DFT results

Experiment gives ZrNiSn (F-43m) a band gap of 0.5 eV (half-Heusler, single crystal, angle-resolved photoemission spectroscopy). half-Heusler ZrNiSn [F-43m] was studied in HSE06, where its computed energy band gap equals 0.6 eV.

BaAcAl4H [P3m1] was studied in r2SCAN, where its ρ equals 4.43 g/cm³, its cohesive energy of the solid equals 3.57 eV per atom and its density of states at the Fermi level equals 0.378 per eV per atom.

A (001) slab of DyAcSi [Pnma] was studied in r2SCAN, where its E_surf equals 0.9 J m⁻².

zinc-doped CuGaSe2 with a dopant concentration of 10^19 cm⁻³, grown at 800 °C with anion and copper shares of 1 and 1 respectively was studied in r²SCAN, where its acceptor binding energy equals 0.0408 eV.

Within r²SCAN+rVV10, ThAsSe [P4/nmm] is found to have a formation energy of -1.7 eV per atom.

Within r2SCAN, Cs2Pd3Hg5 [R-3m] (no spin) is found to have a formation energy of -0.3 eV per atom.

Within HSE06, β-PrZnPO (remark: 4f levels left out) is found to have a computed direct gap E_g^dir of 1.98 eV.

Within HSE (33% exact exchange) defect energies in mass action, GaP–10% GaAs solid solution with 10^19.1 cm⁻³ Be doping, grown at 1000 °C (anion share 0.45) is found to have a dopant chemical potential relative to saturation of -0.226 eV.

Within r²SCAN+U, a neutral O vacancy in Sr3Fe2O5 [Immm] (O-rich) is found to have an E_form of 5.6 eV.

Measurements on Zn2NF (phase not stated) find a band gap of 2.8 eV. zinc nitride fluoride (Zn2NF) [Pna21] was studied in HSE06, where its computed energy band gap equals 2.4 eV.

Experimentally, CuGaCl4 (P-42c) has a volume of 24.90 Å³/atom (288 K, diffraction). CuGaCl4 [P-43n] was studied in r2SCAN, where its mean atomic volume equals 32 Å^3/atom.

A (211) slab of fcc lanthanum [Fm-3m] was studied in PBE, where its E_surf equals 0.8 J m⁻².

Within r2SCAN, CaScSi [Pnma] is found to have a mean atomic volume of 24 Å^3/atom.

Within r2SCAN, Na4BaSrO4 [P-3m1] is found to have a formation energy of -1.9 eV per atom.

Cs2TeS3 [Pnma] was studied in r²SCAN+rVV10, where its formation energy equals -0.9 eV per atom.

Within r2SCAN, Th2Rh [I4/mcm] is found to have a magnetic moment per atom of 0.0 μB per atom.

CaPt2Ge2 [I4/mmm] (no spin) was studied in r²SCAN+rVV10, where its mean atomic volume equals 19 Å^3/atom.

Within PBEsol, the type-B CoSi2/Si interface with Cu first and a doping concentration of 3 × 10²⁰ cm⁻³ is found to have a work of separation W_sep of 2.60 J m⁻².

Within r²SCAN+rVV10, a (001) slab of perovskite barium zirconium sulfide is found to have an E_surf of 0.8 J m⁻².

A (001) slab of zavaritskite (bismuth oxide fluoride) (atoms: as cut) was studied in r²SCAN+rVV10, where its ionization energy (IE) calculated with a semilocal XC functional equals 7.30 eV and its electron affinity (semilocal DFT) equals 3.55 eV.

A (100) slab of Th7Se8 [Fm-3m] was studied in r²SCAN+rVV10, where its E_surf equals 0.9 J m⁻².

Within r2SCAN, CaTmBC2 [I4mm] is found to have a mean atomic volume of 14 Å^3/atom.

Within HSE06, Rb2SiS3 [C2/m] is found to have a computed direct gap E_g^dir of 4.00 eV.

the HO–Si(O)(O)–NH–Si(O)–CH3 dimer under +0.5% strain was studied in PBE, where its strain and steric energy equals 1.33 eV per dimer and its ionisation potential equals 4.29 eV.